First-principles data

Formula; Symmetry; System; Theory; Remark; Result; observed
PbSiGe2; P3m1; +3.6% shear strain between [11-20] and [1-100]; MACE-MPA-0 (machine-learned potential); -; "energy relative to the unstrained structure 2.345 meV/atom; shear stress 0.773 GPa"; -
cubic perovskite YAlO3; Pm-3m; -; DFT-PBEsol; -; elastic stiffness coefficient c44 154.7 GPa; -
ordered FeS0.75Te0.25; P4mm; +2% biaxial strain in the (001) plane; PBE+D3(BJ); doubtful; lattice strain Δd/d0 of the (001) planes -2.119 %; -
ThCr2Si2-type BaZn2P2; -; -; PW91; -; volume 21 Å³/atom; volume = 21.37 Å³/atom (diffraction)
ordered ZnS0.5Se0.5; P3m1; +2% biaxial strain in the (0001) plane, other dimensions held; mBJ; -; theoretical band gap Eg 2.9 eV; -
ordered In0.75Ga0.25Se; -; free-standing 2D crystal, +4% biaxial strain in its plane; HSE06@PBE; -; theoretical band gap Eg 1.7 eV; -
rutile-type silicon(IV) oxide; -; -; PET-OMAD-S (machine-learned potential); -; bulk modulus 281 GPa; bulk modulus = 288 GPa (stishovite, isothermal, static compression)
ordered Zr0.75Ti0.25N; Pm-3m; -; DFT-PBEsol; -; "ν_VRH 0.249; longitudinal sound velocity vl (polycrystalline) 8.414 km/s; isotropic aggregate VS 4.864 km/s; Debye temperature from elastic wave velocities 716.4 K"; -
CrNiSe2; P-3m1; at 2.5 GPa; DFT-PBE; -; "N(E) within ~0.2 eV of EF 0.605 states/eV per atom; average vF 3.418 10⁵ m/s; spin polarisation in the vicinity of the Fermi level 51.47 %; largest local magnetic moment (spin contribution) 2.577 Bohr magnetons"; -
Y6ScAlN8; C2/m; -; SevenNet-0 (machine-learned potential); -; lowest q = 0 optical phonon frequency ν_opt (minus sign if imaginary) 27.45 cm-1; -
Ni3Cu3Sb2; Pmm2; -; PET-OMat-S (machine-learned potential); -; bulk modulus 132 GPa; -
ordered Sc0.5Al0.5N; Imma; -; DFT-PBEsol; -; energy difference ΔE with respect to the P4/mmm ordered configuration -50.89 meV/atom; -
ZnGeTe2; R-3m; -; DFT (LDA); -; "elastic stiffness coefficient c13 46.68 GPa; elastic stiffness coefficient c33 95.88 GPa; elastic stiffness coefficient c44 33.49 GPa; ν_VRH 0.300; longitudinal sound velocity vl (polycrystalline) 3.838 km/s; isotropic aggregate VS 2.051 km/s"; -
Ag2TaNbO6; R3; -; PBE+U; -; average electron effective mass 0.85 mₑ; -
BiMn2VO7; Cm; -2% biaxial strain in the (001) plane; LAK; -; magnetic moment 0.7 μB per atom; -
alpha-TeVO4; -; +4.5% uniaxial strain along [100]; DFT-PBE; -; "lattice parameter along the a axis 5.352 Å; lattice constant b 4.972 Å; cell length c 12.71 Å; volumetric mass density 4.985 g cm⁻³; mean nearest-neighbour (NN) spacing 1.860 Å; minimum first-shell distance around V 1.709 Å"; TeVO4 (beta, monoclinic, P21/c): a = 4.392, b = 13.515 Å (single crystal, 10 K, single-crystal neutron diffraction, on the paper's own axes)
InGaO3; R3c; -; DFT-PBE; -; static k value 16; -
Ti8N5; P-4m2; +1.5% biaxial strain in the (100) plane; DFT (r2SCAN); -; "N(E) within ~0.4 eV of EF 0.543 states/eV per atom; energy relative to the unstrained structure 4.823 meV/atom; mean in-plane stress (negative in compression) 4.829 GPa"; -
MoWAl; I4mm; -; PET-OMat-S (machine-learned potential); -; lowest q = 0 optical phonon frequency ν_opt (minus sign if imaginary) 161.1 cm-1; -
vanadium(IV) oxide; I41/amd; -; DFT-PBEsol; -; ΔHf -2.4 eV atom⁻¹; V2O4 (α, P21/c): formation enthalpy = -341.1 kcal/mol (298 K)
HfZrCrN3; P3m1; -; PET-OMat-S (machine-learned potential); -; volume 11 Å³/atom; -
Ni5Zn4Sn; P4/mmm; -; DFT-PBE; -; "volumetric mass density 8.656 g cm⁻³; mean nearest-neighbour (NN) spacing 2.543 Å; lattice parameter along the a axis 2.983 Å; cell length c 14.52 Å; mean distance d_avg of the 8 nearest atoms from the Sn site 2.710 Å"; -
MnFe2Ni3; Pmmm; -0.75% biaxial strain in the (100) plane; PET-OMat-S (machine-learned potential); -; volume 11 Å³/atom; -
B2 CoAl; Pm-3m; -; LAK; -; "N(E) within ~0.2 eV of EF 0.333 states/eV per atom; average vF 3.013 10⁵ m/s"; -
Ta2Mo2Co11Ni; Amm2; -1.5% biaxial strain in the (001) plane; DFT-PBE; -; "N(E) within ~0.4 eV of EF 0.887 states/eV per atom; spin polarisation in the vicinity of the Fermi level -4.60 %; largest local magnetic moment (spin contribution) 0.234 Bohr magnetons"; -
antifluorite dilithium sulfide; Fm-3m; +2% biaxial strain in the (001) plane, other dimensions held; DFT-PBEsol; -; static k value 8; -
Ga6AlP3As4; R3m; -1% biaxial strain in the (0001) plane; DFT-PBEsol; -; "harmonic mean of the directional hole effective masses 0.175 mₑ; energy relative to the unstrained structure 2.561 meV/atom; mean in-plane stress (negative in compression) -1.806 GPa"; -
boron nitride; -; free-standing 2D crystal, +2.4% uniaxial strain along a shortest lattice vector; PET-MAD-S 1.6 (machine-learned potential); -; lowest q = 0 optical phonon frequency ν_opt (minus sign if imaginary) 704.1 cm-1; -
molybdenum tetraboride; Immm; -; DFT-PBEsol; -; "N(E) within ~0.2 eV of EF 0.082 states/eV per atom; isotropic shear modulus μ (Hill approximation) 252.2 GPa; polycrystalline Young's modulus (Hill) 587.3 GPa"; -
ScRh6C2Se2; Pm; +3% biaxial strain in the (010) plane; DFT-PBEsol; -; "lattice parameter along the a axis 7.345 Å; lattice constant b 3.084 Å; cell length c 7.393 Å; volumetric mass density 8.914 g cm⁻³; mean nearest-neighbour (NN) spacing 2.137 Å; minimum first-shell distance around Sc 2.441 Å"; -
Ca3CdF8; Cmmm; -1% uniaxial strain along [001]; DFT-PBE; -; theoretical smallest direct gap 5.118 eV; -
zinc monoxide; -; -1% uniaxial strain along [1-100]; SevenNet-l3i5 (machine-learned potential); -; "energy relative to the unstrained structure 0.419 meV/atom; uniaxial stress (tension positive) -1.077 GPa"; -